Simulation summary

[DFT-r2SCAN] Au5CuSn6 in R-3, rhombohedral, neutral Au monovacancy (VAu) (site 3 of 3), 24-atom host supercell, chemical potentials taken from the elemental phases: formation energy E_f = 0.59 eV
[PET-MAD-S 1.6 (machine-learned potential)] Nb2BP in P63/mmc, (11-20) surface, 6.7 Å film: γ_surf = 3.00 J/m2
[DFT-PBE] KH2N(100) slab in P4_2/ncm, tetragonal, film thickness 12.4 Å (remark: doubtful: it includes the strain energy of another functional's geometry): γ_surf = 0.02 J/m2
[DFT-r2SCAN] fluorite-type LuH2 in Fm-3m, (110) surface, 3.5 Å film: electron work function = 2.45 eV
[DFT-PBEsol] KLaRu2O6 in Amm2, orthorhombic, Ru-site Ta (TaRu), 1 out of 6 (remark: doubtful): substitutional energy = -6.28 eV
[AM05] SnO2 (stannic oxide) in I-42d, tetragonal, neutral Sn monovacancy (VSn), 24-atom host supercell, O-rich regime: formation energy E_f = 6.33 eV
[PBEsol+D3] AlGa3Te2SeS, two-dimensional (2D) nanosheet (remark: doubtful): E_vac − E_CBM = 4.12 eV
[PBE0@PBE] SrCO3 (strontium carbonate) in Pnma, orthorhombic: calculated minimum vertical band gap = 7.204 eV
[DFT-PBE] ZrSiTe (zirconium silicon telluride) in P4/nmm, tetragonal, neutral Zr monovacancy (VZr), 24-atom host supercell, chemical potentials taken from the elemental phases (remark: doubtful: it includes the strain energy of another functional's geometry): formation energy E_f = 3.96 eV
[HSE06@PBE] SiGe(100) slab in Ama2, orthorhombic, 9.8-Å-thick slab passivated with hydrogen: ionization potential (IP) = 4.82 eV
[DFT-PBE] Ca2F3Cl(11-20) slab in R3m, rhombohedral, film thickness 5.9 Å: γ_surf = 0.50 J/m2
[DFT (LDA)] InGaO3 in R3c, neutral In vacancy, 40-atom cell: total magnetization of the cell = 3 μ_B, maximum atom-resolved spin moment = 0.340 μ_B
[DFT-r2SCAN] fcc aluminum: D(E) averaged from about 0.4 eV below to about 0.4 eV above EF = 0.374 states/eV per atom, polarization-averaged intraband plasma energy = 12.34 eV, bulk resistivity × MFP, directional mean = 5.373 10⁻¹⁶ Ω m² [measured: plasma energy 14.76 eV (Drude fit to measurements, epsilon infinity taken as 1), product of resistivity and mean free path 7.6 10⁻¹⁶ Ω m² (single crystal, by Fuchs' model, residual resistivity against thickness)]
[DFT-PBE] In2PSb(11-20) slab in R3m, rhombohedral, film thickness 4.4 Å (remark: doubtful: it includes the strain energy of another functional's geometry): γ_surf = 0.31 J/m2
[DFT-PBEsol] PdAu in R-3m, rhombohedral, neutral Au monovacancy (VAu), biaxially strained by +0.75% in the (0001) plane ({111} in cubic notation), cell of 32 atoms: average displacement of first-nearest-neighbor atoms away from the defect site = -0.050 angstrom, displacement d_max of the most displaced host atom = 0.069 angstrom
[DFT-r2SCAN] In5Ga3P3Sb5 in Pm, monoclinic: volume per atom = 29.1 Å3/atom
[PW91] AgAl in R-3m, rhombohedral: volume per atom = 17.2 Å3/atom [measured: volume 17.18 Å³/atom (diffraction)]
[HSE06@PBE] MgCdSe2 in P3m1, trigonal: calculated minimum vertical band gap = 2.136 eV
[MACE-MPA-0 (machine-learned potential)] Ta12GaGe3 in Fm-3, cubic: formation energy from the elements = -0.19 eV/atom
[DFT-r2SCAN] Ge2SiN4 in Cc, monoclinic, neutral antisite Si on the Ge sublattice (SiGe) (site 2 of 2), 28-atom host supercell, chemical potentials taken from the elemental phases: formation energy E_f = -2.60 eV
[rSCAN] zinc-blende CdS in F-43m, (110) surface, 4.2 Å film: calculated band gap = 2.44 eV [measured: bulk CdS (cubic, F-43m): band gap 2.5 eV (direct)]
[r²SCAN+SOC] LaSH in P4/nmm, tetragonal (remark: doubtful: it includes the strain energy of another functional's geometry): formation energy from the elements = -1.81 eV/atom
[MACE-MPA-0 (machine-learned potential)] CuInTe2 (copper indium telluride) in I-42d, tetragonal, (110) surface, film thickness 8.7 Å: γ_surf = 0.28 J/m2
[DFT (LDA)] Al3BN4 in P-6m2, hexagonal (remark: doubtful: it relaxed to a cell whose proportions differ from the given one's by over 8%): volume per atom = 11.0 Å3/atom
[DFT-PBEsol] SrLa(11-20) slab in P-6m2, hexagonal, film thickness 5.8 Å: D(E) averaged from about 0.2 eV below to about 0.2 eV above EF = 1.675 states/eV per atom
[MACE-MPA-0 (machine-learned potential)] PtNiSi2(010) slab in Pmc2_1, orthorhombic, film thickness 5.9 Å: γ_surf = 1.77 J/m2
[DFT (LDA)] HfTiS2Se2 in Pm, monoclinic, neutral S monovacancy (VS) (next to 2 Hf and 1 Ti), 24-atom supercell (remark: doubtful): D(E) averaged from about 0.4 eV below to about 0.4 eV above EF = 0.373 states/eV per atom
[DFT-PBEsol] monoclinic aluminium niobate(100) slab, film thickness 17.4 Å: γ_surf = 1.48 J/m2
[DFT-PBEsol] Cu2CdSiSe4 in I-4, tetragonal: unit cell dimension a = 5.615 angstrom, lattice parameter c = 11.22 angstrom
[DFT-HSE06] Cd2HgSe3 in P3m1, trigonal, neutral antisite Cd on the Hg sublattice (CdHg), 24-atom supercell: calculated maximum bandgap in the neighbourhood of the Fermi energy = 1.030 eV, calculated energy gap between occupied and unoccupied states = 1.030 eV
[DFT-PBEsol] eta-AuSn4 in Ccce: unit cell dimension a = 6.488 angstrom, cell length b = 11.77 angstrom, lattice parameter c = 6.520 angstrom, mass density = 8.961 g/cm^3, mean NN distance = 2.861 angstrom, minimum atomic pair distance r_min = 2.861 angstrom [measured: a = 6.547, b = 11.757, c = 6.496 Å (X-ray diffraction, on the paper's own axes); AuSn4 (Aea2): density 8.931 g/cm³ (297.8 K, specific gravity of alloy at this composition)]
[HSE06@PBE] Ag2BrI in R3m, rhombohedral: calculated minimum vertical band gap = 2.113 eV